When monoclinic Al$_{2}$Ni$_{3}$Co$_{3}$Nb$_{4}$ (Pm) is calculated with HSE06, the atomic volume is 13.0 Å3/atom.

We ran HSE06 on tetragonal Zn$_{2}$SnCdTe$_{4}$ (I$\bar{4}$) (biaxially strained by -0.75% in the (001) plane) and found that its atomic volume is 34.2 Å3/atom.

We ran r²SCAN on YCu2BiO2Se2 (Cmm2) (Cmm2 order) and found that its atomic volume is 16.8 Å3/atom.

When orthorhombic Mn$_{3}$V$_{2}$Ti$_{3}$ (Immm) is calculated with r²SCAN, the atomic volume is 13.2 Å3/atom.

We ran r²SCAN on Ba4Nb2O9 (P63/m) and found that its atomic volume is 17.7 Å3/atom.

When Ag4Sn3Se8 (R-3m) (-2.4% biaxial strain in the (11-20) plane) is calculated with r²SCAN, the atomic volume is 24.4 Å3/atom.

We ran HSE06 on Zr3TiSe8 (Cmmm) (-1.5% uniaxial strain along [010]) and found that its atomic volume is 25.3 Å3/atom.

When orthorhombic AuPd$_{2}$Lu$_{2}$YMg$_{3}$ (Amm2) is calculated with r²SCAN, the atomic volume is 21.3 Å3/atom.

We ran vdW-DF2 on tetragonal SnGa$_{2}$Te (I$\bar{4}$2d) (uniaxial strain ε = +3% along [100]) and found that its atomic volume is 35.3 Å3/atom.

We ran PBEsol on tetragonal ZrBaN$_{2}$ (P4/nmm) (uniaxial strain ε = +3% along [001]) and found that its atomic volume is 18.0 Å3/atom.

We ran PBEsol on Ba2IrNiZn6 (R-3m) (+2% uniaxial strain along [1-100]) and found that its atomic volume is 21.0 Å3/atom.

We ran MACE-MPA-0 (machine-learned potential) on trigonal Pt$_{2}$RuTi$_{3}$Si$_{3}$ (P3m1) and found that its atomic volume is 17.1 Å3/atom.

When orthorhombic VTlF$_{8}$ (Amm2) (uniaxial strain ε = +1% along [001]) is calculated with CHGNet 0.3.0+D3(BJ) (machine-learned potential), the atomic volume is 13.9 Å3/atom.

We ran r2SCAN+D3(BJ)-ATM on monoclinic C$_{4}$HN$_{5}$ (P2$_{1}$/c) and found that its atomic volume is 12.4 Å3/atom. In the lab, it shows a volume of 12.52 Å³/atom (110 K, diffraction).

When monoclinic Hg$_{3}$SeTe$_{2}$ (Cm) (Imm2 atomic arrangement) is calculated with PET-MAD-S 1.6+D3(BJ) (machine-learned potential), the atomic volume is 32.9 Å3/atom.

We ran PET-OMat-S (machine-learned potential) on tetragonal Rh$_{2}$YP$_{2}$ (P4/nmm) (uniaxial strain ε = -1% along [001]) and found that its atomic volume is 16.1 Å3/atom.

When orthorhombic Bi$_{3}$InAg$_{2}$ (Amm2) is calculated with PBEsol, the atomic volume is 25.5 Å3/atom.

When Fe4Co8Ga3Si (Pm-3m) is calculated with PET-OMat-S (machine-learned potential), the atomic volume is 11.6 Å3/atom.

We ran PBEsol+D3(BJ) on tetragonal CuLiSO$_{4}$ (I$\bar{4}$) and found that its atomic volume is 11.6 Å3/atom.

When tetragonal ReLaRb$_{2}$N$_{4}$ (I$\bar{4}$) is calculated with HSE06, the atomic volume is 21.8 Å3/atom.

We ran MACE-MPA-0 (machine-learned potential) on orthorhombic Ir$_{3}$B$_{2}$ (Imma) (uniaxial strain ε = -1% along [001]) and found that its atomic volume is 11.8 Å3/atom.

When B2 MoW (Pm-3m) is calculated with PET-OMat-S (machine-learned potential), the atomic volume is 16.0 Å3/atom.

We ran MACE-MPA-0 (machine-learned potential) on orthorhombic ordered HfS$_{0.5}$Se$_{0.5}$Te (Pmm2) (under an applied pressure of 1 GPa) and found that its atomic volume is 28.5 Å3/atom.

When cubic VTa$_{3}$C$_{4}$ (Pm$\bar{3}$m) (uniaxial strain ε = -0.8% along [001]) is calculated with r²SCAN, the atomic volume is 10.7 Å3/atom.

We ran rev-vdW-DF2 on hexagonal ZrWTa$_{2}$Se$_{8}$ (P$\bar{6}$m2) and found that its atomic volume is 22.5 Å3/atom.

When TaCo (Pm-3m) (-3% biaxial strain in the (001) plane) is calculated with HSE06 (remark: not the ground state; doubtful), the atomic volume is 14.2 Å3/atom.

We ran optB86b-vdW on orthorhombic Al$_{2}$Ru (Fddd) (biaxially strained by -2% in the (001) plane) and found that its atomic volume is 13.5 Å3/atom.

We ran PBEsol+D3(BJ) on AuS (P63/mmc) and found that its atomic volume is 17.7 Å3/atom.

When orthorhombic Al$_{6}$RuRh$_{5}$ (Cmmm) is calculated with PBEsol, the atomic volume is 13.1 Å3/atom.

When orthorhombic Li$_{5}$NBr$_{2}$ (Immm) is calculated with PBEsol+D3(BJ), the atomic volume is 16.3 Å3/atom.

When rhombohedral Lu6MoO12 (R-3) (-2% uniaxial strain along [0001]) is calculated with r²SCAN, the atomic volume is 12.7 Å3/atom.

When LaTaN2O (Fmmm) (+1.5% biaxial strain in the (100) plane) is calculated with r²SCAN, the atomic volume is 13.4 Å3/atom.